Simulation summary

Compound & Space group & Method & V/N [Å³/atom] & observed \\
\hline
Rh$_{2}$PdSn$_{2}$ & No. 127 & DFT (r2SCAN) & 17 & - \\
Sc2Zn6Ge3 & P-62m & DFT (r2SCAN) & 17 & - \\
C$_{9}$H$_{9}$NO$_{2}$ & No. 2 & r2SCAN+rVV10 & 9 & volume = 9.20 Å³/atom (150 K, diffraction) \\
Pd3Pt12Ga & P4/mmm & DFT (r2SCAN) & 15 & - \\
Mg2In6Sn & C2/m & DFT (r2SCAN) & 26 & - \\
Sc$_{2}$W$_{4}$Zn$_{3}$C$_{3}$ & No. 15 & DFT (r2SCAN) & 14 & - \\
Hf$_{2}$Pd$_{3}$Au & No. 99 & DFT (r2SCAN) & 17 & - \\
AgCuBr$_{2}$ & No. 8 & r2SCAN+rVV10 & 26 & - \\
C$_{9}$H$_{7}$FO$_{4}$ & No. 2 & r2SCAN+rVV10 & 9 & volume = 10.56 Å³/atom (296 K, diffraction) \\
K$_{2}$MnCr$_{2}$Se$_{6}$ & No. 12 & r2SCAN+rVV10 & 24 & - \\
SrCuTaS$_{4}$ & No. 11 & r2SCAN+rVV10 & 24 & - \\
Ba$_{4}$Sr$_{4}$Cu$_{7}$CoO$_{24}$ & No. 8 & DFT (r2SCAN) & 12 & - \\
CaMg$_{3}$Al$_{8}$ & No. 156 & DFT (r2SCAN) & 19 & - \\
C$_{6}$H$_{8}$Cl$_{2}$N$_{2}$Pd & No. 13 & r2SCAN+rVV10 & 11 & volume = 11.60 Å³/atom (296 K, diffraction) \\
K$_{2}$TlAs & No. 11 & r2SCAN+rVV10 & 35 & - \\
Ti$_{2}$RhPtCu$_{2}$Al$_{2}$ & No. 115 & DFT (r2SCAN) & 14 & - \\